{"formula": "InRu3Zr2", "sg": "P4/mmm", "xc": "HSE06", "density of states within about 0.2 eV of the Fermi level [states/eV per atom]": 0.325}
{"formula": "Al3Ga", "sg": "Pm-3m", "xc": "r2SCAN", "remark": "without LO-TO splitting", "highest zone-center phonon [cm-1]": 310}
{"formula": "In2GaP2As", "sg": "I-4m2", "case": "+1.5% biaxial strain in the (001) plane", "xc": "r2SCAN", "calculated smallest direct gap [eV]": 0.797}
{"formula": "Al6CuRu", "sg": "Fm-3m", "xc": "LDA", "lowest optical phonon at the zone centre (negative if imaginary) [cm⁻¹]": 102.3}
{"formula": "half-Heusler AsIrTi", "sg": "F-43m", "xc": "SCAN", "hole mass (harmonic mean over directions) [m_e]": 0.373}
{"formula": "HfS3TeZr", "sg": "P3m1", "case": "+1.5% biaxial strain in the (0001) plane, other dimensions held", "xc": "rVV10", "remark": "without LO-TO splitting", "highest zone-center phonon [cm-1]": 303}
{"formula": "BaMgPt2Si", "sg": "I-4m2", "xc": "r2SCAN", "volume [Å³/atom]": 21.1}
{"formula": "La2NiPtZn4", "sg": "Amm2", "xc": "r2SCAN", "resistivity at 300 K [μΩ cm]": 35.4}
{"formula": "Mg6SSe5", "sg": "C2/m", "xc": "PBEsol", "static dielectric constant": 17.4}
{"formula": "K6PbGeSe6", "sg": "Cm", "xc": "r2SCAN", "calculated band gap [eV]": 1.50}
{"formula": "Ga2AlBN4", "sg": "P-42m", "case": "+0.75% shear strain between [100] and [001]", "xc": "PBEsol", "calculated smallest direct gap [eV]": 2.897}
{"formula": "vacancy-ordered double perovskite cesium hexachlorostannate(IV)", "xc": "mBEEF", "volume [Å³/atom]": 33.5, "experimental value": "volume 30.97 Å³/atom (diffraction)"}
{"formula": "CrB-type zirconium monosilicide", "xc": "WC", "formation energy [eV/atom]": -1.03, "experimental value": "ZrSi (phase not stated): formation enthalpy -35.5 kcal/mol, or -0.77 eV/atom (298 K)"}
{"formula": "Ga2S2Te", "sg": "I41md", "xc": "r2SCAN", "remark": "doubtful", "lattice thermal conductivity along the c axis at 300 K [W/(m K)]": 4.617}
{"formula": "MgNa2S4Si", "sg": "I-42m", "xc": "DD-r²SCANH", "calculated band gap [eV]": 5.29}
{"formula": "Ni4Ru", "sg": "R-3m", "xc": "PBEsol+SOC", "density of states within about 0.2 eV of the Fermi level [states/eV per atom]": 1.748, "largest spin moment on one atom [μB]": 0.598, "largest orbital moment on one atom, in size [μB]": 0.049}
{"formula": "AlCuIrTi", "sg": "F-43m", "xc": "r²SCAN+rVV10", "volume [Å³/atom]": 13.8}
{"formula": "AcLuNa2Te4", "sg": "P2/m", "xc": "r2SCAN", "remark": "without LO-TO splitting", "highest zone-center phonon [cm-1]": 157}
{"formula": "GeSi4Sn3", "sg": "R3", "xc": "r2SCAN", "formation energy [eV/atom]": 0.32}
{"formula": "Al4PAs2Sb", "sg": "R3m", "xc": "PBEsol", "lowest optical phonon at the zone centre (negative if imaginary) [cm⁻¹]": 46.67}
{"formula": "AlB4W", "sg": "P6/mmm", "xc": "MACE-MPA-0 (machine-learned potential)", "formation energy [eV/atom]": -0.08}
{"formula": "IrKS2", "sg": "P-3m1", "xc": "HSE06", "calculated smallest direct gap [eV]": 2.517}
{"formula": "Au2Br3ILi6", "sg": "C2", "xc": "HSE06", "calculated smallest direct gap [eV]": 2.648, "hole mass (harmonic mean over directions) [m_e]": 0.617}
{"formula": "chalcopyrite GeSb2Zn", "sg": "I-42d", "xc": "PET-OMAD-S (machine-learned potential)", "lowest optical phonon at the zone centre (negative if imaginary) [cm⁻¹]": 50.45}